According to DFT (PBEsol), zinc-blende ZnS (+1% uniaxial strain along [110]) (remark: without LO-TO splitting) has a top optical phonon of 280 cm-1. Measurements on unstrained ZnS (F-43m) find a highest zone-centre phonon of 278 cm⁻¹ (at 16 K, by Raman scattering).
At the DFT (PBEsol) level, NaHClBr in #8 (+1.5% biaxial strain in the (100) plane, other dimensions held) (remark: doubtful: two programs disagree under PBEsol; without LO-TO splitting) shows a top optical phonon of 1255 cm-1.
According to r2SCAN meta-GGA, Mg3ZnSe2Te2 in Amm2 (remark: without LO-TO splitting) has a top optical phonon of 302 cm-1.
According to DFT (PBEsol), CaSnP2 in I-42d (remark: without LO-TO splitting) has a top optical phonon of 352 cm-1.
At the r2SCAN meta-GGA level, K$_{2}$HgSe in #225 (remark: without LO-TO splitting) shows a top optical phonon of 126 cm-1.
According to DFT (PBEsol), Be$_{2}$SnGeAs$_{4}$ in #82 (-1% biaxial strain in the (001) plane) (remark: without LO-TO splitting) has a top optical phonon of 567 cm-1.
According to r2SCAN meta-GGA, Si$_{3}$GeC$_{6}$ in #8 (-0.75% biaxial strain in the (100) plane) (remark: without LO-TO splitting) has a top optical phonon of 976 cm-1.
According to HSE06 hybrid DFT, MgLaPt$_{2}$P$_{2}$ in #164 (remark: without LO-TO splitting) has a top optical phonon of 321 cm-1.
According to DFT (PBEsol), Hg$_{3}$SbI$_{3}$ in #6 (remark: without LO-TO splitting) has a top optical phonon of 177 cm-1.
At the PET-OMat-S+D3(BJ) (machine-learned potential) level, Sr$_{4}$Te$_{3}$ in #166 (at 0.5 GPa) (remark: without LO-TO splitting) shows a top optical phonon of 152 cm-1.
According to DFT (PBEsol), TiTe2 in Fd-3m (remark: without LO-TO splitting) has a top optical phonon of 255 cm-1.
According to PET-OMat-S (machine-learned potential), CdHfN$_{2}$ in #141 (remark: without LO-TO splitting) has a top optical phonon of 519 cm-1.
At the HISS level, LiC$_{2}$O$_{2}$ in #12 (-1% biaxial strain in the (010) plane) (remark: without LO-TO splitting) shows a top optical phonon of 1967 cm-1.
At the DFT (PBEsol) level, LiScC in #216 (remark: without LO-TO splitting) shows a top optical phonon of 521 cm-1.
At the r2SCAN+D3(BJ) level, HfPtSSe$_{3}$ in #156 (at 6 GPa) (remark: without LO-TO splitting) shows a top optical phonon of 319 cm-1.
At the r2SCAN meta-GGA level, InSc$_{3}$Ag$_{2}$ in #123 (remark: without LO-TO splitting) shows a top optical phonon of 225 cm-1.
According to HSE06 hybrid DFT, Cs$_{2}$BaCd$_{2}$O$_{4}$ in #12 (remark: without LO-TO splitting) has a top optical phonon of 471 cm-1.
At the DFT (PBEsol) level, CdZnO$_{2}$ in #160 (remark: without LO-TO splitting) shows a top optical phonon of 556 cm-1.
According to r2SCAN meta-GGA, NiP (nickel monophosphide) in #63 (on the lattice of MoP) (remark: without LO-TO splitting) has a top optical phonon of 234 cm-1.
At the HISS level, LaCuO in #129 (remark: without LO-TO splitting) shows a top optical phonon of 468 cm-1.
According to Stillinger-Weber (force field), Hg$_{2}$Zn$_{3}$Se$_{4}$Te in #160 (+0.5% biaxial strain in the (0001) plane) (remark: without LO-TO splitting) has a top optical phonon of 315 cm-1.
According to MACE-MPA-0 (machine-learned potential), Ti$_{6}$In$_{2}$O in #123 (remark: without LO-TO splitting) has a top optical phonon of 408 cm-1.
According to EAM (force field), Ti2TaMo3 in Cmmm (remark: without LO-TO splitting) has a top optical phonon of 284 cm-1.
At the DFT (PBEsol) level, LaMnSi in #129 (on the lattice of LaMnGe) (remark: without LO-TO splitting) shows a top optical phonon of 346 cm-1.